Computed values

| Compound | Symmetry | System | Theory | Remark | Result | expt. |
|---|---|---|---|---|---|---|
| Co2 Nb1 Rh1 | P4/mmm | - | PBEsol | without LO-TO splitting | highest optical phonon frequency at Γ 251 1/cm | - |
| Cs1 I4 K2 Rb1 | P2/m | - | WC | - | formation energy per atom -1.90 eV per atom | - |
| Ir5 Si1 | Cmmm | - | PET-OMat-S (machine-learned potential) | without LO-TO splitting | highest optical phonon frequency at Γ 236 1/cm | - |
| InS | Pnnm | -0.5% biaxial strain in the (001) plane | PBEsol | - | static relative permittivity 19.0 | - |
| As4 Ga3 In4 N3 | R3m | - | PBEsol | - | volume per atom 20.1 A^3/atom | - |
| yttrium monoaluminate | P21/m | - | LDA | - | volume per atom 13.0 A^3/atom | YAlO3 (P63/mmc): volume = 12.34 Å³/atom (diffraction) |
| Nb2 Ta1 Zr1 | Fm-3m | - | TM | - | volume per atom 18.8 A^3/atom | - |
| gallium orthotantalate | F-43m | - | RPA@r2SCAN | - | formation energy per atom -2.48 eV per atom | - |